DFT (PBEsol) run on MgZnO2 in Pmc21, +1.6% uniaxial strain along [100], other dimensions held (remark: without LO-TO splitting) finished: highest zone-center phonon frequency = 535 cm-1
optB88-vdW run on lanthanum ruthenium platinum boride (La2Ru3Pt3B4) in P6/mmm, biaxial ε_∥ = -1%, (10-10) plane finished: density of states within about 0.4 eV of the Fermi level = 0.457 states/eV per atom
DFT (PBEsol) run on lanthanum yttrium oxide (LaYO3) in P3m1 finished: volume = 15 Å³/atom
DFT-LDA run on barium strontium zirconium oxide (BaSrZr2O6) in Fm-3m finished: lowest optical phonon at the zone centre (negative if imaginary) = -157.8 cm⁻¹
PET-MAD-S 1.6 (machine-learned potential) run on tin silicide (Sn5Si7) in Cm finished: bulk modulus = 62 GPa
rSCAN run on vanadium monoselenide (VSe) in Cmcm finished: largest spin moment on one atom = 2.384 μB
LAK run on nickel antimonide (Ni3Sb) in P6_3/mmc finished: density of states within about 0.2 eV of the Fermi level = 0.780 states/eV per atom
DFT (PBEsol) run on Li2 O3 Te3 V2 in R3 finished: theoretical band gap = 0.0 eV
DFT-LDA run on rhenium molybdenum sulfide (ReMo3S8) in Imm2 finished: formation energy = -1.1 eV/atom
rev-vdW-DF2+U run on zirconium vanadium oxide (ZrVO4) in Pmc2_1, ferromagnetic order finished: net magnetic moment = 0.2 μB/atom
DFT (PBEsol) run on LiNbO3-type GaFeO3 (remark: not the ground state) finished: net magnetic moment = 1.0 μB/atom; vs measured: GaFeO3 (orthorhombic Pc2_1n, Pna21): saturation moment per atom 0.09 μB (ceramic, 5 K, vibrating sample magnetometry)
r2SCAN meta-GGA run on O6 Si2 Zr1 in C222 finished: density = 2.635 g/cm³, mean distance to the nearest neighbour = 1.652 Å, lattice constant a = 5.164 Å, lattice constant b = 9.908 Å, lattice constant c = 5.995 Å, mean distance from the Zr site to its 4 nearest neighbours = 1.952 Å